First-principles data

According to PET-OMat-S (machine-learned potential), Al2NP (P3m1) (+1.6% biaxial strain in the (11-20) plane) has a volume of 16 Å³/atom. According to GAM, ordered Ga0.2Al0.8P (R3m) has an E_f of -0.1 eV per atom. According to optPBE-vdW, Ba2H3Br (P-3m1) has a volume of 22 Å³/atom. Experimentally, it has a volume of 21.56 Å³/atom (diffraction). At the PET-MAD-S 1.6 (machine-learned potential) level, CaPdCuZn (R3m) shows a C44 of 19.00 GPa, a ν_VRH of 0.299, a longitudinal wave velocity of the polycrystalline aggregate of 3.997 km/s, a transverse sound velocity vt of the polycrystalline aggregate of 2.141 km/s and a Debye temperature from elastic constants of 265.1 K. At the BEEF-vdW level, Ta2MoPd (P4/mmm) shows an incompressibility of 206 GPa. According to HSE12, Ag7Sn (Fm-3m) has a calculated VBM–CBM gap of 0.0 eV. At the r²SCAN level, CaNiZnSi2 (I-4m2) (remark: without LO-TO splitting) shows a highest-frequency Γ mode without LO–TO splitting of 405 cm^-1. According to LDA, Li2CdCl2Br2 (Cmmm) has a mean clamped-ion dielectric constant of 3.578 and a polarization-averaged long-wavelength refractive index of 1.891. According to HSE06, Nb2WTaC4 (Cm) has a calculated VBM–CBM gap of 0.0 eV. According to r²SCAN, AuAlTe2 (I-42d) has a volume of 30 Å³/atom. At the GFN1-xTB (tight binding) level, PtCo3Si4 (R3) shows a volume of 13 Å³/atom. According to SevenNet-0 (machine-learned potential), Zr2VC (P-6m2) has a polycrystalline shear modulus in the Voigt-Reuss-Hill approximation of 30.86 GPa, a VRH Young's modulus of 84.60 GPa, a C11 of 188.8 GPa, a C12 of 97.20 GPa, a C13 of 68.85 GPa and a C33 of 149.0 GPa. According to r²SCAN, ordered ScTe0.5Se0.5 (R3m) has a volume of 23 Å³/atom. According to r2SCAN+D3(BJ), magnesium monosulfide (MgS) (P42/mnm) has a mean clamped-ion dielectric constant of 3.631, a polarization-averaged long-wavelength refractive index of 1.905 and a double refraction (ne − no) of -0.004. Experimentally, MgS (Fm-3m) has a refractive index of 2.271 (at 589 nm, 298 K). Experimentally, MgS (rock-salt, Fm-3m) has an electronic permittivity of 5.11. At the BLYP level, ordered Ba0.25Sr0.75AgSb (C2/m) shows an E_f of -0.8 eV per atom. According to PBEsol, BaSrAgBi (F-43m) (+3% biaxial strain in the (111) plane) has a volume of 35 Å³/atom.